First-principles data

At the RPBE level, δ-vanadium nitride shows an energy of formation of -0.8 eV/atom. In experiments on it, the formation enthalpy is -217 kJ/mol (cubic).
At the revPBE level, A15 Nb3Pb (Pm-3n) shows an energy of formation of 0.1 eV/atom. In the lab, Nb3Pb (Pm-3n) shows a formation enthalpy of -41.6 kJ/mol (high-temperature direct synthesis calorimetry).
According to DFT (PBEsol), L12 Rh3Th has an energy of formation of -0.7 eV/atom. Experiment gives Rh3Th (Pm-3m) a formation enthalpy of -241 kJ/mol, or -0.625 eV/atom (high-temperature direct synthesis calorimetry).
At the r2SCAN meta-GGA level, orthorhombic copper germanate (Pmma) shows an energy of formation of -1.4 eV/atom.
At the r²SCANh level, calciotantite (CaO11Ta4) shows an energy of formation of -3.2 eV/atom.
According to RPA, zinc-blende beryllium sulfide (structure from r2SCAN relaxation) has an energy of formation of -1.3 eV/atom. Measurements on BeS (F-43m) find a formation enthalpy of -233 kJ/mol (298 K, thermochemical tables).
According to HSE06+D3, tetragonal iron trigallide (P4_2/mnm) has an energy of formation of 0.0 eV/atom. When FeGa3 (P42/mnm) is measured, the formation enthalpy is -99.2 kJ/mol (powder, 298 K, direct synthesis calorimetry).
According to HSE06+D3, Ga4SnS7 (Pc) has an energy of formation of -0.8 eV/atom.
At the BEEF-vdW level, monoclinic gold(III) chloride (P2_1/c) shows an energy of formation of -0.4 eV/atom. Measurements on AuCl3 (P21/c) find a formation enthalpy of -117.6 kJ/mol (298.15 K).
According to r²SCAN-L, pyrite-type ruthenium disulfide (Pa-3) has an energy of formation of -0.7 eV/atom. Experiment gives it a formation enthalpy of -0.711 eV per atom.
At the revPBE level, perovskite gadolinium manganite shows an energy of formation of -2.5 eV/atom.
According to RPBE, monoclinic tantalum pentachloride (C2/m) (remark: it relaxed far from the starting structure) has an energy of formation of -1.4 eV/atom. Measurements on it find a formation enthalpy of -205.05 kcal/mol (298 K, chlorination calorimetry).
At the RPBE level, zinc-blende beryllium selenide shows an energy of formation of -0.7 eV/atom.
At the r²SCAN, corrected for spin-orbit coupling level, orthorhombic Bi2Ga4O9 (Pbam) shows an energy of formation of -1.8 eV/atom.
At the RPBE level, NiCO3 (R-3c) shows an energy of formation of -1.0 eV/atom. Measurements on it find a formation enthalpy of -162.7 kcal/mol (298 K).
According to vdW-DF-cx, A15 trimolybdenum silicide (Pm-3n) has an energy of formation of -0.3 eV/atom. In the lab, it shows a formation enthalpy of -116.3 kJ/mol (cubic, 298 K).
According to SCAN, orthorhombic manganese orthosilicate (Pnma) has an energy of formation of -2.4 eV/atom. As measured, Mn2SiO4 (Pnma) has a formation enthalpy of -1730.5 kJ/mol, or -2.5622 eV/atom (298 K).
At the DFT (PBEsol) level, L12 LuPt3 (Pm-3m) shows an energy of formation of -1.0 eV/atom.
According to B3LYP, hexagonal Ga3Ge2Nd3O10S3 (P-62c) has an energy of formation of -2.3 eV/atom.
According to r²SCANh, carlinite (thallium(I) sulfide) has an energy of formation of -0.4 eV/atom. Measurements on Tl2S (R-3) find a formation enthalpy of -22.7 kcal/mol, or -0.328 eV/atom (298 K).
According to BEEF-vdW, cubic ammonium chloride (P-43m) has an energy of formation of -0.6 eV/atom. Measurements on NH4Cl (β) find a formation enthalpy of -315.39 kJ/mol, or -0.5448 eV/atom (298 K).
According to HSE06 hybrid DFT, A15 GaMo3 has an energy of formation of -0.2 eV/atom. In the lab, it shows a formation enthalpy of -66.4 kJ/mol, or -0.172 eV/atom (powder, high-temperature direct synthesis calorimetry).
According to vdW-DF-cx, LuCd4O(BO3)3 (Cm) has an energy of formation of -2.1 eV/atom.
At the PBE+D3 level, eitelite C2MgNa2O6 shows an energy of formation of -1.9 eV/atom.
According to r²SCANh, NiO (Fm-3m) has an energy of formation of -1.5 eV/atom. In experiments on NiO (Fm-3m), the formation enthalpy is -57.5 kcal/mol (298 K).
According to r²SCAN+D3, alpha-pentatantalum trisilicide (I4/mcm) has an energy of formation of -0.7 eV/atom. Measurements on it find a formation enthalpy of -335.4 kJ/mol.
At the r²SCAN+D3 level, rhombohedral Cr2O8Sr3 (R-3m) shows an energy of formation of -2.7 eV/atom.
At the rVV10 level, hexagonal terbium diboride (P6/mmm) shows an energy of formation of -0.5 eV/atom.
At the HSEsol level, xenotime holmium phosphate shows an energy of formation of -3.3 eV/atom. In the lab, HoPO4 (I41/amd) shows a formation enthalpy of -1972 kJ/mol (powder, 298.15 K, oxide-melt solution calorimetry).
At the DFT (PBEsol) level, marcasite-type ruthenium diarsenide shows an energy of formation of -0.4 eV/atom.
At the r2SCAN meta-GGA level, trigonal titanium dibromide (P-3m1) shows an energy of formation of -1.4 eV/atom. In experiments on TiBr2 (P-3m1), the formation enthalpy is -402 kJ/mol (298 K).
According to r²SCAN+rVV10, orthorhombic silver pyrovanadate (Pbca) has an energy of formation of -1.5 eV/atom.